{"compound": "HfZr3Co4Fe4In4", "space_group": "P-43m", "method": "PBEsol", "shear modulus (VRH average) [GPa]": 90.22, "E_Hill [GPa]": 231.1, "stiffness matrix element C11 [GPa]": 280.0, "stiffness matrix element C12 [GPa]": 123.5, "stiffness matrix element C44 [GPa]": 99.23, "Voigt-Reuss-Hill Poisson ratio ν_VRH": 0.281}
{"compound": "beta-V2O5", "space_group": "P21/m", "method": "rev-vdW-DF2", "V/N [A^3/atom]": 11.5, "measured": "V2O5 (Pmmn): volume = 12.91 Å³/atom (diffraction)"}
{"compound": "tantalum vanadium silicide TaVSi", "space_group": "P4/nmm", "method": "SevenNet-0 (machine-learned potential)", "formation enthalpy [eV atom⁻¹]": -0.60}
{"compound": "ScZr2Rh4Zn intermetallic", "space_group": "R-3m", "method": "PET-MAD-S 1.6 (machine-learned potential)", "stiffness matrix element C11 [GPa]": 223.6, "stiffness matrix element C12 [GPa]": 129.8, "stiffness matrix element C13 [GPa]": 112.2, "stiffness matrix element C33 [GPa]": 241.9, "stiffness matrix element C44 [GPa]": 8.16}